Relaxed structures from a DFT study of InSb (F-43m) with Be on 1.56% of the In sites (2.3×10²⁰ cm⁻³); periodic array of neutral dopants, at the undoped r2SCAN+rVV10 lattice

They can include metastable forms, forms that only their symmetry keeps from distorting, and reference structures, such as a clean host or a free molecule. Many lattices were held, and may come from another functional.

A doped cell (1 Be, 63 In and 64 Sb atoms), relaxed in r2SCAN on the undoped crystal's lattice:
128
Lattice="0 13.0415 13.0415 13.0415 0 13.0415 13.0415 13.0415 0" pbc="T T T"
Be 0 0 0
In 3.189 3.189 0.034
In 6.521 6.521 0.011
In 9.853 9.853 0.034
Sb 1.453 1.453 1.453
Sb 11.589 11.589 1.453
Sb 4.863 4.863 1.615
Sb 8.178 8.178 1.615
In 3.189 0.034 3.189
In 0.034 3.189 3.189
In 13.008 9.853 3.189
In 9.853 13.008 3.189
In 6.509 3.261 3.261
In 3.261 6.509 3.261
In 9.78 6.532 3.261
In 6.532 9.78 3.261
Sb 4.863 1.615 4.863
Sb 1.615 4.863 4.863
Sb 8.152 4.889 4.889
Sb 4.889 8.152 4.889
Sb 11.427 8.178 4.863
Sb 8.178 11.427 4.863
Sb 14.67 11.413 4.873
Sb 11.413 14.67 4.873
In 6.521 0.011 6.521
In 3.261 3.261 6.509
In 9.78 3.261 6.532
In 0.011 6.521 6.521
In 6.521 6.521 6.521
In 13.031 6.521 6.521
In 3.261 9.78 6.532
In 9.78 9.78 6.509
In 16.295 9.788 6.513
In 6.521 13.031 6.521
In 13.041 13.041 6.507
In 9.788 16.295 6.513
Sb 11.412 11.412 8.146
Sb 14.671 14.671 8.146
Sb 8.178 1.615 8.178
Sb 4.889 4.889 8.152
Sb 11.427 4.863 8.178
Sb 1.615 8.178 8.178
Sb 8.152 8.152 8.152
Sb 14.671 8.15 8.15
Sb 4.863 11.427 8.178
Sb 17.933 11.412 8.15
Sb 8.15 14.671 8.15
Sb 11.412 17.933 8.15
In 6.532 3.261 9.78
In 3.261 6.532 9.78
In 9.78 6.509 9.78
In 16.295 6.513 9.788
In 6.509 9.78 9.78
In 13.039 9.781 9.781
In 19.57 9.788 9.788
In 9.781 13.039 9.781
In 16.302 13.044 9.781
In 6.513 16.295 9.788
In 13.044 16.302 9.781
In 9.788 19.57 9.788
In 9.853 0.034 9.853
In 13.008 3.189 9.853
In 0.034 9.853 9.853
In 3.189 13.008 9.853
Sb 8.178 4.863 11.427
Sb 14.67 4.873 11.413
Sb 11.412 8.146 11.412
Sb 4.863 8.178 11.427
Sb 17.933 8.15 11.412
Sb 8.146 11.412 11.412
Sb 14.672 11.411 11.411
Sb 21.21 11.413 11.413
Sb 4.873 14.67 11.413
Sb 11.411 14.672 11.411
Sb 17.937 14.671 11.412
Sb 8.15 17.933 11.412
Sb 14.671 17.937 11.412
Sb 11.413 21.21 11.413
Sb 11.589 1.453 11.589
Sb 1.453 11.589 11.589
In 9.853 3.189 13.008
In 6.521 6.521 13.031
In 13.041 6.507 13.041
In 9.781 9.781 13.039
In 16.302 9.781 13.044
In 3.189 9.853 13.008
In 6.507 13.041 13.041
In 13.041 13.041 13.041
In 19.576 13.041 13.041
In 9.781 16.302 13.044
In 16.302 16.302 13.039
In 13.041 19.576 13.041
Sb 11.413 4.873 14.67
Sb 14.671 8.146 14.671
Sb 8.15 8.15 14.671
Sb 4.873 11.413 14.67
Sb 11.411 11.411 14.672
Sb 17.937 11.412 14.671
Sb 8.146 14.671 14.671
Sb 14.672 14.672 14.672
Sb 21.21 14.67 14.67
Sb 11.412 17.937 14.671
Sb 17.933 17.933 14.671
Sb 14.67 21.21 14.67
In 9.788 6.513 16.295
In 6.513 9.788 16.295
In 13.044 9.781 16.302
In 9.781 13.044 16.302
In 16.302 13.039 16.302
In 13.039 16.302 16.302
In 19.57 16.295 16.295
In 16.295 19.57 16.295
Sb 11.412 8.15 17.933
Sb 8.15 11.412 17.933
Sb 14.671 11.412 17.937
Sb 11.412 14.671 17.937
Sb 17.933 14.671 17.933
Sb 14.671 17.933 17.933
Sb 21.193 17.931 17.931
Sb 17.931 21.193 17.931
In 9.788 9.788 19.57
In 13.041 13.041 19.576
In 16.295 16.295 19.57
In 19.562 19.562 19.562
Sb 11.413 11.413 21.21
Sb 14.67 14.67 21.21
Sb 17.931 17.931 21.193
Sb 21.193 21.193 21.193
